DFT results

When monoclinic O4 Ti1 V1 (space group P2_1/m) ((100) in-plane biaxial strain of -4.5%) is calculated with PBE (remark: doubtful: the cell's symmetry or starting geometry may have kept it from a lower structure), the hole mass (harmonic mean over directions) is 4.642 m_e, the energy relative to the unstrained cell is 34.84 meV/atom and the mean in-plane stress, positive in tension is -7.401 GPa. We ran PBE on CaPbF4 (space group P4/mmm) and found that its energy of formation is -3.1 eV/atom. When monoclinic Si4 V1 W1 (space group C2/m) (+3% uniaxial deformation along [010]) is calculated with PBEsol, the volume is 13 Å³/atom. When orthorhombic Mg1 O3 Si1 (space group Imm2) (initial space group Imm2) is calculated with PBEsol, the elastic Debye temperature is 800.6 K. Experimentally, Mg1 O3 Si1 (enstatite, Pbca) has a Debye temperature of 731 K (298 K, from elastic constants, from room-temperature elastic moduli). We ran PET-OMAD-S (machine-learned potential) on orthorhombic Na2 O1 (space group Pnma) (+1% uniaxial deformation along [100]) and found that its energy relative to the unstrained cell is 0.309 meV/atom and its uniaxial stress, positive in tension is 0.764 GPa. We ran CHGNet 0.3.0 (machine-learned potential) on tetragonal ordered ZnS0.5Se0.5 (space group P-4m2) and found that its elastic constant C44 is 26.38 GPa, its Poisson's ratio (Hill average) is 0.282, its longitudinal speed of sound in a polycrystal is 3.742 km/s, its transverse speed of sound in a polycrystal is 2.062 km/s and its elastic Debye temperature is 245.0 K. We ran LDA on hexagonal ordered Mo0.5W0.5S2 (space group P-6m2) and found that its energy of formation is -1.2 eV/atom. When monoclinic ordered AlP0.25As0.75 (space group Cm) (cell parameters taken from Ga4PAs3) is calculated with PBE, the mean distance to the nearest neighbour is 2.439 Å and the mean distance from the Al site to its 4 nearest neighbours is 2.462 Å. We ran PET-MAD-S 1.6 (machine-learned potential) on cubic As4 La3 Pt3 (space group I-43d) and found that its lowest optical phonon at the zone centre (negative if imaginary) is 48.36 cm⁻¹. When hexagonal Al1 N1 (space group P6_3/mmc) (at a pressure of 3 GPa) is calculated with r2SCAN+rVV10, the calculated smallest direct gap is 3.136 eV. Experiment gives Al1 N1 (F-43m) a smallest direct gap of 5.93 eV (film, spectroscopic ellipsometry). We ran PBEsol on Co3PtNi3 (space group R3m) (+2% uniaxial strain along [0001], other dimensions held) and found that its density of states within about 0.2 eV of the Fermi level is 1.287 states/eV per atom, its spin polarisation near the Fermi level is -73.40 %, its largest spin moment on one atom is 1.714 μB, its energy relative to the unstrained cell is 5.461 meV/atom and its uniaxial stress, positive in tension is 7.803 GPa. We ran PBE on rhombohedral ordered Cd0.2Hg0.8S (space group R3m) and found that its energy of formation is -0.3 eV/atom. We ran MACE-MPA-0 (machine-learned potential) on tetragonal Ge2 La1 Mn2 (space group I4/mmm) ((001) in-plane biaxial strain of -3%) and found that its energy relative to the unstrained cell is 9.307 meV/atom and its mean in-plane stress, positive in tension is -2.719 GPa. When orthorhombic Al2 N3 Y1 (space group Cmc2_1) is calculated with PBE, the mean electron mass is 0.60 m_e. We ran PET-OMat-S (machine-learned potential) on orthorhombic O4 Ta1 Ti1 (space group Pnc2) and found that its shear modulus (Hill average) is 75.77 GPa, its Young's modulus (Hill average) is 202.1 GPa, its Poisson's ratio (Hill average) is 0.333, its longitudinal speed of sound in a polycrystal is 6.522 km/s, its transverse speed of sound in a polycrystal is 3.260 km/s and its elastic Debye temperature is 484.3 K. When SnHfSi2O8 (space group Pmmm) is calculated with r2SCAN+rVV10, the hole mass (harmonic mean over directions) is 1.492 m_e.